DFT results

Q: What does DFT (PBEsol) give for Ta$_6$FeSb$_2$ [P-62m, #189]?
A: The length of lattice vector a is 7.321 angstrom, the c lattice constant is 3.416 angstrom, the ρ$_{calc}$ is 14.51 g/cm^3 and the average nearest-neighbour interatomic distance is 2.667 angstrom.

Task: estimate the HSE06+D3(BJ) result for HfTi4S10 [P-3m1] (+3% biaxial strain in the (0001) plane, other dimensions held).
Answer: computed minimum direct band gap 1.141 eV

Task: estimate the HSE06+D3 result for B2S2O9 [C2] (at 6 GPa).
Answer: mean atomic volume 9.5 A^3/atom

Task: estimate the r2SCAN meta-GGA result for HgSnBi$_2$ [P4$_2$/mmc, #131].
Answer: mean atomic volume 28.8 A^3/atom

Q: What does r²SCAN+D3(BJ) give for Nb$_2$CS$_2$ [R-3m, #166]?
A: The ΔH$_f$ is -1.10 eV per atom.

Q: What does r2SCAN meta-GGA give for TiCu$_7$ [P-6m2, #187]?
A: The computed E$_{gap}$ is 0.00 eV.

Task: estimate the MACE-MPA-0 (machine-learned potential) result for CdSe [Fm-3m, #225] (under uniaxial strain of +0.75% in the [001] direction).
Answer: E(ε) − E(0) 0.297 meV/atom and axial stress under uniaxial loading (tensile positive) 0.527 GPa

Task: estimate the HSE06 hybrid DFT result for LuSiO [R-3m, #166].
Answer: computed minimum direct band gap 1.657 eV and hole effective mass m$_h$* harmonically averaged over directions 0.617 m₀

Task: estimate the HSE06 hybrid DFT result for chalcopyrite CdSnP$_2$ [I-42d, #122] (biaxial ε$_∥$ = +1.5%, (001) plane).
Answer: strain component in the direction normal to (001) -1.706 %

Task: estimate the HSE06+D3(BJ) result for C$_{16}$H$_{22}$N$_2$O$_4$S [P1, #1] (P = 2 GPa).
Answer: computed E$_{gap}$ 2.10 eV

Task: estimate the DFT (PBEsol) result for UCo$_2$ [Fd-3m, #227].
Answer: mean atomic volume 13.2 A^3/atom
Experiment gives UCo2 (Fd-3m) a volume of 14.16 Å³/atom (diffraction).

Q: What does r2SCAN meta-GGA give for Ru$_2$CuAl [P2/m, #10]?
A: The computed E$_{gap}$ is 0.00 eV.

Task: estimate the DFT (PBEsol) result for MnCo$_2$Pt$_8$ [C2/m, #12] (using the MnCo$_2$Ni$_8$ cell parameters) (remark: doubtful).
Answer: total magnetic moment per atom 0.39 μB/atom

Q: What does DFT (PBEsol) give for Pt$_3$Mg$_7$ [Im-3m, #229] (remark: doubtful)?
A: The near-Fermi-level density of states (DOS, window half-width ≈ 0.4 eV) is 0.357 states/eV per atom.

Task: estimate the PBEsol+D3 result for GeI$_3$ [R-3, #148] (biaxial ε$_∥$ = -3%, (10-10) plane).
Answer: mean atomic volume 37.0 A^3/atom

Q: What does PET-OMat-S (machine-learned potential) give for MnCuSi$_2$ [P2$_1$, #4]?
A: The lowest zone-centre optic mode frequency (negative when imaginary) is 111.0 cm⁻¹.

Task: estimate the r2SCAN meta-GGA result for NbPd$_4$Au$_3$ [I4/mmm, #139].
Answer: mean atomic volume 16.2 A^3/atom

Task: estimate the PET-OMat-S (machine-learned potential) result for CdY$_2$Cu$_2$ [P4/mbm, #127].
Answer: mean atomic volume 21.2 A^3/atom

Q: What does DFT (PBEsol) give for V2GaS4 [I41/amd] (-2% uniaxial strain along [110])?
A: The length of lattice vector a is 6.957 angstrom, the c lattice constant is 10.06 angstrom, the ρ$_{calc}$ is 4.093 g/cm^3, the average nearest-neighbour interatomic distance is 2.311 angstrom, the minimum distance from V to its nearest neighbors is 2.398 angstrom and the longest V–neighbour distance in the first coordination sphere is 2.413 angstrom.

Q: What does r2SCAN meta-GGA give for Be$_2$HgZn$_2$Se$_5$ [R3m, #160]?
A: The hole effective mass m$_h$* harmonically averaged over directions is 0.465 m₀.

Task: estimate the vdW-DF2 result for ScBi [R-3m, #166] (using the AmBi cell parameters).
Answer: near-Fermi-level density of states (DOS, window half-width ≈ 0.4 eV) 0.501 states/eV per atom

Q: What does WC give for C15 UAl$_2$ (under uniaxial strain of +2.4% in the [001] direction, other dimensions fixed)?
A: The total magnetic moment per atom is 0.81 μB/atom.

Q: What does SCAN+rVV10 give for RbMnS$_2$ [I-4m2, #119] (remark: not the ground state)?
A: The near-Fermi-level density of states (DOS, window half-width ≈ 0.2 eV) is 0.431 states/eV per atom, the mean carrier speed at the Fermi energy is 3.156 10⁵ m/s, the spin polarization near the Fermi level is 100 % and the largest atomic spin magnetic moment is 3.897 Bohr magnetons.

Q: What does DFT (PBEsol) give for tetragonal Mo$_2$B?
A: The near-Fermi-level density of states (DOS, window half-width ≈ 0.2 eV) is 0.696 states/eV per atom.